RuCoCuAl3 [Amm2], (010) surface, 4.1 Å film by PBE => mean NN distance 2.508 Å, height difference between the highest and lowest nuclei in the film 2.305 Å, shortest interatomic distance d_min 2.463 Å
(0001)-oriented Au3Sc surface [P6_3/mmc], 12.0 Å film by LDA (remark: doubtful) => mean density of states in a window of roughly ±0.2 eV centred on E_F 0.662 states/eV per atom
Al3InP4 [I-42m], neutral In_Al (site 1 of 2), 32-atom cell by PBEsol => average outward breathing displacement of the defect's nearest neighbours 0.133 Å, displacement d_max of the most displaced host atom 0.135 Å
Cd3ZnTeSe3 [R3m] by PBEsol => electron effective mass 0.06 m0
PdNiGe2 [Pmn21] by PBE => mean density of states in a window of roughly ±0.4 eV centred on E_F 0.336 states/eV per atom
Ga3InS2Se2 [Pm], free-standing 2D crystal, 2 layers by PBE+D3(BJ) => E_vac − E_CBM 4.1 eV
Ge4SSeTe2 [Pm] by GLLB-SC => hole conductivity effective mass (directional harmonic mean) 0.444 m0
S2Se2TiZr [Pm], Cl_S (next to 1 Ti and 2 Zr), 1 in 8 by r2SCAN+D3(BJ) => unit-cell parameter a 5.966 Å, b 3.598 Å, c-axis lattice parameter 6.246 Å, average nearest-neighbor distance at the 3-coordinate dopant site 2.665 Å, relative change in volume per atom 0.343 %
rock-salt ScN [Fm-3m], (001) surface, 18.1 Å film by PBE => specific surface energy 1.2 J/m²
C4GeSi4Sn [P3m1], B_C (site 1 of 4), 1 in 12 by r2SCAN (remark: doubtful: it includes the strain energy of another functional's geometry) => energy of substitution -0.2 eV
Al6Co2RhRu3 [P2/m] by PBEsol => mean density of states in a window of roughly ±0.4 eV centred on E_F 0.500 states/eV per atom
Ge2SbScTe5 [P3m1], Bi_Ge (site 2 of 2), 1 in 8 by rev-vdW-DF2 => energy of substitution 0.5 eV
beta-Li3O4P [Pmn2_1] by HSE06 => calculated largest spacing between adjacent energy levels near the Fermi level 7.976 eV, calculated gap between the highest occupied and lowest unoccupied levels 7.976 eV; vs experimental value: Li3O4P (Pnma): optical gap = 8.37 eV (single crystal, 78 K, optical absorption edge at K = 100 cm-1)
InO4ScZn [R3m], Al_In, 1 in 4 by PET-OMat-S (machine-learned potential) => energy of substitution -2.3 eV
O6ScSr2V [I4/m] by SevenNet-l3i5 (machine-learned potential) => lowest zone-centre optic mode frequency (negative when imaginary) -35.27 cm^-1
(11-20)-oriented GaHSiSr surface [P3m1], 8.4 Å film by PBE => specific surface energy 0.8 J/m²
NbO4Zr [P-4m2] by RPBE => calculated band gap E_g 0.0 eV
C4MoSi3 [P-43m] by PBE (remark: not the ground state) => mean atomic volume 11 Å³ per atom
Al4CuRh [I422] by PBE => unit-cell parameter a 6.048 Å, c-axis lattice parameter 5.043 Å, density ρ 4.940 g/cm^3, mean NN distance 2.568 Å, shortest interatomic distance d_min 2.521 Å
GeSiW [Amm2], Mn_W (site 2 of 3), 25% Mn by PBEsol => mean density of states in a window of roughly ±0.4 eV centred on E_F 0.284 states/eV per atom, spin polarization near E_F 28.27 %, net magnetic moment of the simulation cell (spin only) 0.831 μB, largest on-site spin moment 0.869 μB
(11-20)-oriented CGe surface [R-3m], 9.8 Å film by HSEsol => workfunction 4.6 eV
Pt2SSe3 [P-3m1], neutral V_Se (site 2 of 3), 36-atom cell by PBE+D3(BJ) => mean density of states in a window of roughly ±0.4 eV centred on E_F 0.256 states/eV per atom
(10-10)-oriented NiSn2Zn surface [P-3m1], 10.8 Å film by LDA => mean density of states in a window of roughly ±0.2 eV centred on E_F 0.452 states/eV per atom
(11-20)-oriented AlInN2 surface [R3m], 9.9 Å film by PBE => valence band maximum below the vacuum level 5.2 eV
Ge5N8Si [R-3m] by LDA (remark: doubtful: it includes the strain energy of another functional's geometry) => formation energy -0.6 eV/atom
PdPt [I4_1/amd] by PBE => mean density of states in a window of roughly ±0.2 eV centred on E_F 2.003 states/eV per atom, Fermi-surface average of v_F 2.625 10⁵ m/s
ZnTe [F-43m], (110) surface, 10.7 Å film by PBEsol => valence band maximum below the vacuum level 5.1 eV; vs experimental value: ionisation energy = 5.75 eV ((110) face)
Al2GaInN4 [P3m1], Zn_Ga, 1 in 4 by PBE (remark: doubtful) => net magnetic moment of the simulation cell (spin only) 0.000 μB, largest on-site spin moment 0.000 μB
(11-20)-oriented BiSb3 surface [R3m], 6.6 Å film by PBE+D3 => valence band maximum below the vacuum level 4.3 eV
Al4CuPt [P4/mmm], neutral H_i, 24-atom cell, from the pure elements by PBE (remark: doubtful: it includes the strain energy of another functional's geometry) => formation energy E_f 0.5 eV
Ru2CoNiAl4 [Cmmm] by LDA (VWN) => mean density of states in a window of roughly ±0.4 eV centred on E_F 0.511 states/eV per atom
1T-Li2MnO2, N_O, 25% N by revPBE => net magnetic moment of the simulation cell (spin only) 9 μB, largest on-site spin moment 4.333 μB